DFT results

Calculations on α-CsPbI3 (space group Pm-3m) with DFT-PBE (remark: doubtful: it includes the strain energy of another functional's geometry) yield a heat of formation of -1.12 eV atom⁻¹. Measurements on CsPbI3 (Pnma) find a formation enthalpy of -538.9 kJ/mol (solution calorimetry in DMSO).
Calculations on willemite-II silicon nitride with PBE+D3 yield a calculated E_gap of 4.09 eV. Experimentally, Si3N4 (amorphous) has a band gap of 5.0 eV (approximate value).
With optB88-vdW, we obtain for SnGeO4 (space group P-421m) a me* of 0.20 m_e.
Calculations on AuPb2Sn2 (space group Ccc2, orthorhombic) with MACE-MPA-0 (machine-learned potential) (remark: without LO-TO splitting) yield a top zone-centre optical mode of 108 cm^-1.
Calculations on Sn4C3Ge (space group P3m1) (+2% uniaxial strain along [1-100], other dimensions held) with DFT (LDA) yield a calculated E_gap of 0.00 eV.
With LAK, we obtain for SrIBr (space group P4/nmm) an atomic volume of 39.4 Å^3/atom.
With DFT-PBE, we obtain for silver plumbite (space group C2/c, monoclinic) (+3% (001) biaxial strain) an atomic volume of 19.3 Å^3/atom. In the lab, unstrained Ag2PbO2 (C2/c) shows a volume of 17.30 Å³/atom (diffraction).
Calculations on NbSi5C6 (space group P3m1, trigonal) with GFN1-xTB (tight binding) (remark: doubtful: the cell is unstable against strain in DFT) yield a G_VRH of 99.64 GPa, a modulus of elasticity (Hill average) of 252.8 GPa, an elastic stiffness coefficient c11 of 346.4 GPa, an elastic stiffness coefficient c12 of 120.4 GPa, an elastic stiffness coefficient c13 of 83.76 GPa and an elastic stiffness coefficient c33 of 368.1 GPa.
With DFT-PBEsol, we obtain for AgAlO2 (space group P63/mmc) a unit-cell parameter a of 2.882 Å, a c lattice constant of 12.18 Å, a ρ_calc of 6.324 g/cm3, a mean nearest-neighbour distance of 1.962 Å, a minimum first-shell distance around Al of 1.920 Å and a longest Al–neighbour distance in the first coordination sphere of 1.920 Å. Experimentally, it has a = 2.896, c = 12.219 Å (2H, single crystal, X-ray diffraction).
Calculations on ε-Ti2N (space group P42/mnm) (-1.6% biaxial strain in the (001) plane) with DFT-PBE yield a density of states within about 0.2 eV of the Fermi energy of 0.498 states/eV per atom, a strain-induced change in total energy of 9.865 meV/atom and a direction-averaged in-plane stress σip (positive for tension) of -7.512 GPa.
Calculations on Sr2ZrSnO6 (space group P4/mcc, tetragonal) with DFT (LDA) (remark: doubtful: it includes the strain energy of another functional's geometry) yield an energy relative to the I4/m ordering of 8.039 meV/atom.
Calculations on Tl2LiInCl6 (space group P-3m1, trigonal) (under uniaxial strain of +2% in the [0001] direction) with DFT-PBE yield a unit-cell parameter a of 7.225 Å, a c lattice constant of 6.499 Å, a ρ_calc of 4.200 g/cm3, a mean nearest-neighbour distance of 2.709 Å, a minimum first-shell distance around In of 2.543 Å and a longest In–neighbour distance in the first coordination sphere of 2.543 Å.
With DFT-PBEsol, we obtain for SRO (space group I4/mcm, tetragonal) (-0.5% (001) biaxial strain) an atomic volume of 11.8 Å^3/atom. In experiments on unstrained SrRuO3 (Pnma), the volume is 12.08 Å³/atom (diffraction).
Calculations on SnSiO4 (space group Pc, monoclinic) (under uniaxial strain of +2% in the [010] direction) with DFT-PBEsol (remark: doubtful) yield a hole effective mass (harmonic mean over directions) of 5.069 m_e.
Calculations on VMoO5 (space group I4mm) with MACE-MPA-0 (machine-learned potential) yield an atomic volume of 17.3 Å^3/atom. When VMoO5 (P4/n) is measured, the volume is 13.30 Å³/atom (diffraction).
With DFT-PBE, we obtain for HgCuSTe (space group R3m) a heat of formation of -0.05 eV atom⁻¹.